DFT results

MoWS2Se2 (space group #8), nanosheet, 2-layer slab; r2SCAN+D3(BJ); calculated min. direct gap: 1.562 eV; vs measured: MoWS2Se2 (alloy, P63/mmc): optical gap 1.74 eV (nanostructure, UV-Vis absorbance)
HgCdTe2 (space group #26), (110) surface plane, 4.0 Å thick film; hybrid DFT (HSE06); calculated min. direct gap: 1.978 eV